Compound & Space group & Case & Method & Remark & Result & experiment \\
\hline
SnWO$_{5}$ & I4mm & on the lattice of TiWO5 & DFT-PBEsol & doubtful & directionally averaged hole effective mass (harmonic mean) 1.401 m_e & - \\
cubic sodium tantalate & Pm$\bar{3}$m & +1% biaxial strain in the (001) plane & DFT (LDA) & - & atomic volume 12 Å³ per atom & unstrained NaTaO3 (Pm-3m): volume 12.15 Å³/atom (diffraction) \\
Al$_{2}$SeS & R3m & - & PBE+D3(BJ) & - & lattice constant a 3.637 Å; unit-cell edge length c 47.96 Å; mass per unit volume 2.993 g cm⁻³; mean distance to the closest neighbouring atom 2.382 Å; minimum distance from Se to its nearest neighbors 2.427 Å; longest Se–X distance (X = first-shell neighbor) 2.427 Å & - \\
Rb$_{3}$TaO$_{8}$ & I$\bar{4}$2m & +1.2% uniaxial strain along [100] & DFT (LDA) & - & calculated E$_{gap}$ 3.4 eV & - \\